CrNbO2 [P-6m2] / r2SCAN / heat of formation -2.06 eV atom⁻¹
SrCu(SeO₃)₂ [C2/c] / r2SCAN / calculated minimum direct energy gap 1.85 eV
Ba₇O₂(O₂)₅ [I4mm] / GW (G0W0@HSE06) / calculated E_gap 3.31 eV
CaYO2(NO2) [Cm] / HSE06 / average volume per atom 13.9 Å^3/atom
copper silver selenide [Pnma] / HSE06 / calculated minimum direct energy gap 0.69 eV
Rb₄P₂O₇ [Cm] / r2SCAN / heat of formation -2.38 eV atom⁻¹
iron(III) fluoride [Pm-3m] / spin-polarised G0W0@HSE06 (with PBE+U's spin-orbit coupling added) / conduction band edge spin splitting (HSE06+G0W0 with SOC) 0.00 eV / SOC-corrected G₀W₀ bandgap (HSE06 starting point) 8.31 eV / energy of the lowest unoccupied d state above the CBM (G0W0 on HSE06, with SOC) 0.00 eV
TlScTe₂ [I4/mcm] / HSE06 / calculated minimum direct energy gap 1.79 eV
Ni3(TeO3)2Br2 [R-3m] / r2SCAN+rVV10 / heat of formation -0.96 eV atom⁻¹
Be₂CrF₆ [P-1] / r2SCAN+U / maximum on-site magnetic moment 2.92 μ_B / saturation magnetisation μ_0M_s 0.00 T / min(E_non-FM) − E_FM -178 meV per magnetic atom
MnIrPt [P4mm] / r2SCAN / net spin moment 0.00 μB/atom
LiV₃O₆(TeO₃)₂ [P-1] / r2SCAN / average volume per atom 12.7 Å^3/atom [measured: volume 12.83 Å³/atom (120 K, diffraction)]